Simulation summary

r²SCAN+D3(BJ) predicts that ordered In0.125Ga0.875Se0.5S0.5 (Cm, #8) has a calculated smallest direct gap of 1.532 eV.
GGA-PBEsol gives γ-SnF2 (P41212) (+1.5% uniaxial strain along [001]) a calculated smallest direct gap of 3.669 eV.
PBE0 gives rock-salt MgSe (Fm-3m) a calculated smallest direct gap of 4.309 eV. In the lab, MgSe (zinc blende, F-43m) shows a band gap of 4.05 eV (300 K).
GGA-PBEsol gives rutile germanium(IV) oxide a calculated smallest direct gap of 1.146 eV. When GeO2 (P42/mnm) is measured, the band gap is 4.68 eV (rutile).
GGA-PBE predicts that Al3LuO6 (R-3, #148) has a calculated smallest direct gap of 4.804 eV.
HSE06@PBE gives rorisite (CaFCl) (P4/nmm, #129) a calculated smallest direct gap of 7.329 eV.
DFT-LDA gives Ag3Cu3N2 (P-4m2) (+1.5% uniaxial strain along [110], other dimensions held) a calculated smallest direct gap of 0.644 eV.
PBE0@PBE predicts that Cd2Zn2S3Se (P3m1) (+3% biaxial strain in the (0001) plane) has a calculated smallest direct gap of 2.918 eV.
GGA-PBE predicts that cubic barium zirconium oxide (Pm-3m, #221) (started as P4mm) has a calculated smallest direct gap of 3.405 eV. Experimentally, it has a smallest direct gap of 4.86 eV (cubic perovskite, UV-visible transmittance).
HSEsol predicts that lead(IV) fluoride (I4/mmm, #139) (at 8 GPa) has a calculated smallest direct gap of 3.841 eV.
PBE0@PBE gives ordered Ge0.5Si0.5O2 (F-43m, #216) a calculated smallest direct gap of 6.815 eV.
DFT-LDA gives AlGa2ScO6 (Cm, #8) (at 5 GPa) a calculated smallest direct gap of 2.972 eV.
HSE predicts that Al2YSc3N6 (Pmm2, #25) has a calculated smallest direct gap of 1.549 eV.
DFT-LDA gives ordered W0.5Mo0.5O3 (P21, #4) (-2% biaxial strain in the (001) plane) a calculated smallest direct gap of 1.446 eV.
PBE+D3(BJ) predicts that ordered In0.75Ga0.25P (P-43m, #215) (-3.6% uniaxial strain along [110]) has a calculated smallest direct gap of 0.708 eV. As measured, In0.75Ga0.25P (P63mc) has a band gap of 1.6 eV (nanostructure, 10 K, photoluminescence assigned to band-to-band emission).
WC gives ordered PbZr0.5Ti0.5O3 (Fm-3m, #225) a calculated smallest direct gap of 2.429 eV.